{"compound": "Cd2Mg5S7", "space_group": "R3m", "method": "r2SCAN meta-GGA", "ρ [g/cm^3]": 2.892, "average nearest-neighbor distance ⟨d_NN⟩ [angstrom]": 2.460, "lattice constant a [angstrom]": 4.055, "lattice constant c [angstrom]": 69.04, "avg. NN distance at the Mg site (4 neighbors) [angstrom]": 2.458}
{"compound": "NiRu5W2", "space_group": "Amm2", "system": "+1% biaxial strain in the (001) plane", "method": "DFT-LDA", "DOS within ~0.2 eV of E_F [states/eV per atom]": 0.720}
{"compound": "Ir5Ni", "space_group": "Amm2", "method": "r2SCAN meta-GGA", "V/N [Å3/atom]": 14}
{"compound": "CaI2PbSe2Tl2", "space_group": "R3m", "method": "r²SCAN+rVV10", "computed min. direct gap [eV]": 1.721}
{"compound": "Pd3AuSn6", "space_group": "R-3m", "method": "PET-OMat-S (machine-learned potential)", "lowest Γ-point phonon frequency excluding acoustic modes (imaginary reported as negative) [1/cm]": 33.03}
{"compound": "Mo2S6Sn", "space_group": "P-3m1", "system": "on the lattice of Zr2SnS6", "method": "r²SCAN+rVV10", "computed band-gap energy [eV]": 0.0}
{"compound": "C6H6S6", "space_group": "P21/c", "method": "PET-OMat-S+D3(BJ) (machine-learned potential)", "V/N [Å3/atom]": 13, "lab value": "volume 13.81 Å³/atom (293 K, diffraction)"}
{"compound": "InB3N3Sb", "space_group": "P3m1", "method": "RPA@r²SCAN", "remark": "doubtful: it includes the strain energy of another functional's geometry", "formation energy [eV atom⁻¹]": -0.4}
{"compound": "cubic Laves phase Co2Nb", "system": "-3.6% uniaxial strain along [111], other dimensions held", "method": "r2SCAN meta-GGA", "remark": "doubtful", "ΔE vs. the undeformed cell [meV atom⁻¹]": 25.01}
{"compound": "Fe4Ni2GaSn", "space_group": "P-4m2", "method": "SevenNet-l3i5 (machine-learned potential)", "remark": "doubtful: it relaxed to a cell whose proportions differ from the given one's by over 8%", "V/N [Å3/atom]": 13}
{"compound": "As2MgSn2", "space_group": "Cmc2_1", "system": "-1% uniaxial strain along [100]", "method": "DFT (PBEsol)", "d_max from As to its first coordination shell [angstrom]": 3.085, "⟨ε_⊥⟩ [%]": 0.470}
{"compound": "BaF6Pb", "space_group": "R-3", "method": "r2SCAN meta-GGA", "remark": "doubtful: two programs disagree under PBEsol", "orientationally averaged effective hole mass (harmonic average) [m_e]": 3.418, "Hill-averaged Poisson ratio": 0.267}
{"compound": "Mg2Pd3Pt", "space_group": "Cmmm", "system": "+1.5% biaxial strain in the (001) plane", "method": "r²SCAN+SOC", "V/N [Å3/atom]": 16}
{"compound": "Ba2AlGaSn2H2", "space_group": "P3m1", "method": "r2SCAN meta-GGA", "lattice constant a [angstrom]": 4.578, "lattice constant c [angstrom]": 21.48, "ρ [g/cm^3]": 5.204, "average nearest-neighbor distance ⟨d_NN⟩ [angstrom]": 2.214}
{"compound": "AgLaPd4", "space_group": "F-43m", "method": "DFT (PBEsol)", "V/N [Å3/atom]": 18}
{"compound": "Al3GaIn3P7", "space_group": "R3m", "method": "DFT (PBEsol)", "computed band-gap energy [eV]": 1.1}